B2P (space group R32, #155) by PBE → mass density 2.67 g/cm³, E_compound − E_competing phases 345 meV atom⁻¹, cohesive energy per atom 5.35 eV per atom, electronic DOS g(E_F) 0.00 per eV per atom
Ca5Sn3H (space group I4/mcm) by r2SCAN+rVV10 → maximum magnetic moment on an individual atom 0.07 μB, volume magnetization μ_0M 0.03 T, abs((N_↑ − N_↓)/(N_↑ + N_↓)) at E_F 16 %, energy gain of the FM state over the most stable alternative spin configuration 1 meV per magnetic atom
Ca2Cr2O5 (space group Ima2) by r2SCAN+U → mass density 3.98 g/cm³
CrHfF6 (space group I4/mmm, #139) by r2SCAN+U → calculated VBM–CBM gap 1.8 eV
NaInBr2 (space group Cmcm) by HSE06 → calculated smallest valence-to-conduction band separation at the same k-point 1.91 eV
alpha-OsP4 (space group P21/c, #14) by r2SCAN+rVV10 → mass density 6.76 g/cm³, E_compound − E_competing phases 16 meV atom⁻¹, cohesive energy per atom 5.01 eV per atom; vs experimental value: density 6.78 g/cm³ (r (CdP4 type), 298 K, X-ray density)
B5PS4 (space group P3m1, #156) by HSE06 → V/N 15 Å^3/atom
Sm3BiN (space group Pm-3m, #221) by the Hubbard-I limit (on PBEsol, with multiplets scaled to measurement) → energy of the unoccupied 4f level above the Fermi level 0.50 eV, Ln valence from DFT+Hubbard-I 3
VMoB4 (space group R-3m, #166) by r2SCAN → net magnetic moment μ 0.0 μ_B/atom
Mg4As2Te (space group R-3m, #166) by HSE06 → calculated smallest valence-to-conduction band separation at the same k-point 2.09 eV
TbAlS3 (space group R3m, #160) by HSE06 (remark: 4f levels left out) → calculated VBM–CBM gap 2.8 eV
spinel CdAl2S4 (space group Fd-3m, #227) by r2SCANh → calculated VBM–CBM gap 3.6 eV; vs experimental value: CdAl2S4 (tetragonal, I-4): band gap 4.2 eV (approximate)
Na3BiZn2O6 (space group C2/m, #12) by r2SCAN → V/N 12 Å^3/atom
MnCrO4 (space group I41/a, #88) by r2SCAN+U → maximum magnetic moment on an individual atom 2.66 μB, volume magnetization μ_0M 1.04 T, energy gain of the FM state over the most stable alternative spin configuration 16 meV per magnetic atom; vs experimental value: Mn0.5Cr0.5O2 (alloy, orthorhombically distorted rutile, CaCl2 type, Pnnm): saturation moment per atom 0.107 μB
BaMg2As2 (space group I4/mmm, #139), element: Ba by PBEsol, harmonic → PBEsol frequency of the lowest zone-center optical mode (imaginary given as negative) 56 cm⁻¹, PBEsol maximum zone-center phonon frequency without the nonanalytic term 303 cm⁻¹, PBEsol frequency of the softest cell-doubling mode (negative values denote imaginary modes) 36 cm⁻¹, most negative phonon frequency (PBEsol, 0 if no imaginary modes) 0 cm⁻¹, maximum lattice vibrational frequency at the PBEsol level 352 cm⁻¹, ⟨ω_ph⟩ from PBEsol 163 cm⁻¹
BaFe2S3 (space group Cmcm, #63) by r2SCAN → formation energy per atom -1.2 eV per atom